{"compound": "Pb2KF5", "space_group": "I4/mcm", "method": "DFT-PBE", "formation energy [eV per atom]": -2.38}
{"compound": "ZnBaO2", "space_group": "P4/mmm", "expt.": "ZnBaO2 (P3121): volume 16.84 Å³/atom (diffraction)", "method": "DFT-r2SCAN", "volume [Å³ per atom]": 15.8}
{"compound": "TlHg2SbTe4", "space_group": "P-3m1", "method": "r2SCAN+rVV10", "volume [Å³ per atom]": 34.2}
{"compound": "Tc2TiBa3O9", "space_group": "P4/mmm", "method": "r2SCAN linear response", "magnon bandwidth by linear response [meV]": 239, "Curie-Weiss temperature by linear response [K]": -988, "magnon speed by linear response [km/s]": 96.6}
{"compound": "NiKBrCl2", "space_group": "P4/mmm", "method": "r2SCAN+rVV10", "net magnetic moment [μB per atom]": 0.00}
{"compound": "Zn2Cu3Ni2", "space_group": "R-3m", "method": "DFT-r2SCAN", "calculated band gap [eV]": 0.00}
{"compound": "AuLiF4", "space_group": "C2/m", "method": "DFT-r2SCAN", "density [g/cm³]": 5.98, "energy above competing phases [meV/atom]": 24, "cohesive energy [eV/atom]": 3.31}
{"compound": "MgBiF6", "space_group": "R-3", "method": "DFT-r2SCAN", "largest atomic moment [μB]": 0.15}